Simulation summary

Experiment gives WS2 (P63/mmc) a smallest direct gap of 1.97 eV (roughly, as the A exciton's energy, at an unstated temperature, by spectroscopic ellipsometry, on exfoliated multilayer flakes). Within HSE06+D3, tungstenite (tungsten disulfide) in No. 194 (under +1.2% shear between [1-100] and [0001]) is found to have a computed smallest valence-to-conduction band gap at the same k-point of 2.358 eV, a strain energy per atom of 0.089 meV atom⁻¹ and a σ_shear of 0.138 GPa.
Bi2Sb2STe5 in No. 160 (uniaxial strain ε = -1% along [11-20]) was studied in v2-sregTM, where its computed smallest valence-to-conduction band gap at the same k-point equals 0.566 eV.
Rb3AgNa2Li2Te4 in Fmm2 was studied in B3LYP, where its computed smallest valence-to-conduction band gap at the same k-point equals 2.081 eV.
MgTeMoO6 in No. 18 (ε_biax = +3% in the (001) plane, all other strains zero) was studied in hybrid DFT (HSE06), where its computed smallest valence-to-conduction band gap at the same k-point equals 4.364 eV.